Task: estimate the HISS result for O₈Ti₃W in Immm.
Answer: largest local magnetic moment (spin contribution) 0.630 Bohr magnetons

Task: estimate the SOGGA result for a (110) film of TiCo2Si (about 8 Å thick) (remark: doubtful).
Answer: largest local magnetic moment (spin contribution) 0.142 Bohr magnetons

Q: What does mTASK give for an In atom occupying a Zn lattice site (In_Zn) (site 2 of 4) in Mg₂S₅SeZn₄ in Cm (on 1 of 12 sublattice sites)?
A: The largest local magnetic moment (spin contribution) is 0.316 Bohr magnetons.

Task: estimate the DFT-PBEsol result for NiO₆Ta₂ in P4₂/mnm.
Answer: largest local magnetic moment (spin contribution) 1.560 Bohr magnetons
Measurements on it find an ordered moment of 1.6 μB (for Ni, 1.5 K, neutron powder diffraction).

Task: estimate the optB86b-vdW result for a Si atom occupying an As lattice site (Si_As) in AsCs₂PSr₂ in P4mm (x_Si = 25%) (remark: doubtful: differences from other cells or methods may come from unequal k-meshes, smearings or other settings).
Answer: largest local magnetic moment (spin contribution) 0.170 Bohr magnetons

Q: What does DFT-r2SCAN give for Mg₄NiSc₅ in P4/mmm (remark: doubtful: a missing or small moment may come from starting with too little spin, or none)?
A: The largest local magnetic moment (spin contribution) is 0.001 Bohr magnetons.

Task: estimate the r2SCAN+D3(BJ)-ATM result for the (001) surface of CuZrF6 in C2/m (8.3 Å film).
Answer: largest local magnetic moment (spin contribution) 0.821 Bohr magnetons

Task: estimate the DFT-HSE06 result for the Co₇Nb₂ (001) surface in C2/m (d_slab = 17.5 Å).
Answer: largest local magnetic moment (spin contribution) 1.982 Bohr magnetons

Q: What does TASK give for rhombohedral BiFeO3 in R3c?
A: The largest local magnetic moment (spin contribution) is 4.127 Bohr magnetons.
Experiment gives it an ordered moment of 3.8 μB (for Fe, approximate).

Task: estimate the HISS result for AmClO in P4/nmm.
Answer: largest local magnetic moment (spin contribution) 5.397 Bohr magnetons

Q: What does HSE03 give for a two-dimensional crystal of F₆MgMo in C2/m (2 layers thick)?
A: The largest local magnetic moment (spin contribution) is 1.273 Bohr magnetons.

Q: What does r2SCAN+rVV10 give for B₂FeO₄ in C2/c (remark: not the ground state)?
A: The largest local magnetic moment (spin contribution) is 3.611 Bohr magnetons.

Task: estimate the DFT-PBEsol result for the (001) face of ferropseudobrookite (FeO₅Ti₂) (d_slab = 15.0 Å).
Answer: largest local magnetic moment (spin contribution) 3.437 Bohr magnetons

Q: What does DFT-HSE06 give for a Se atom occupying a Bi lattice site (Se_Bi) in hexagonal BiK₃ in P6₃/mmc (on 1 of 6 sublattice sites)?
A: The largest local magnetic moment (spin contribution) is 0.017 Bohr magnetons.

Q: What does DFT-PBEsol give for Ag₆Mn₆Na₆STe₁₁ in P31m (remark: not the ground state)?
A: The largest local magnetic moment (spin contribution) is 4.302 Bohr magnetons.

Q: What does DFT-PBEsol give for a Rb atom occupying a Sr lattice site (Rb_Sr) in CoO₆Sr₂Ta in Fm3̄m (on 1 of 8 sublattice sites) (remark: doubtful)?
A: The largest local magnetic moment (spin contribution) is 0.065 Bohr magnetons.

Task: estimate the DFT (LDA) result for LiRuF6 in P312.
Answer: largest local magnetic moment (spin contribution) 1.940 Bohr magnetons

Task: estimate the DFT-r2SCAN result for Br₆F₆InO₆Sn₁₁ in P1.
Answer: largest local magnetic moment (spin contribution) 0.410 Bohr magnetons

Q: What does PBEsol+U give for the Cl₆PuRb₂ (101̄0) surface in P3̄m1 (d_slab = 18.8 Å)?
A: The largest local magnetic moment (spin contribution) is 4.004 Bohr magnetons.

Task: estimate the r2SCAN+rVV10 result for Al2MnWO8 in Cmmm.
Answer: largest local magnetic moment (spin contribution) 2.581 Bohr magnetons

Task: estimate the revPBE0 result for a Pb atom occupying a Ga lattice site (Pb_Ga) in GaKPo₂ in I4/mcm (on 1 of 8 sublattice sites).
Answer: largest local magnetic moment (spin contribution) 0.105 Bohr magnetons

Q: What does LDA+U give for a two-dimensional crystal of NpO₅Se?
A: The largest local magnetic moment (spin contribution) is 1.109 Bohr magnetons.

Q: What does TASK give for NiO₂Te in P1?
A: The largest local magnetic moment (spin contribution) is 1.429 Bohr magnetons.

Task: estimate the AM05+U result for a vanadium atom occupying a Pd lattice site in pyrite-type N₂Pd (on 1 of 16 sublattice sites).
Answer: largest local magnetic moment (spin contribution) 2.566 Bohr magnetons

Task: estimate the DFT-HSE06 result for a neutral missing Cl atom (v_Cl) (4-fold site) in Cl₃Gd₂N in Pbcn (supercell of 24 atoms) (remark: doubtful).
Answer: largest local magnetic moment (spin contribution) 6.866 Bohr magnetons

Q: What does HISS give for the (100) surface of Cs2NiCl5 in I4mm (10.8 Å film)?
A: The largest local magnetic moment (spin contribution) is 1.077 Bohr magnetons.

Task: estimate the DFT-HSE06 result for a Ni atom occupying a Pt lattice site (Ni_Pt) (site 3 of 3) in AuPt₅ in P4/mmm (x_Ni = 5%).
Answer: largest local magnetic moment (spin contribution) 1.460 Bohr magnetons

Task: estimate the BEEF-vdW result for a neutral Cu-on-Ce antisite in CeCu2In in Fm-3m (32-atom cell).
Answer: largest local magnetic moment (spin contribution) 0.650 Bohr magnetons

Task: estimate the DFT-r2SCAN result for MnSe in Pmm2.
Answer: largest local magnetic moment (spin contribution) 4.360 Bohr magnetons

Q: What does DFT-PBEsol give for L12 FePd₃?
A: The largest local magnetic moment (spin contribution) is 3.328 Bohr magnetons.
In the lab, it shows an ordered moment of 2.73 μB (ordered AuCu3 type, for Fe).

Q: What does HSEsol give for a (10-10) film of GdLa2O3 (about 9 Å thick (on the ordered crystal's own axes), with Lu for the outermost La)?
A: The largest local magnetic moment (spin contribution) is 6.994 Bohr magnetons.

Task: estimate the LDA+U result for Br₆Ca₂Mn in C2/m.
Answer: largest local magnetic moment (spin contribution) 4.603 Bohr magnetons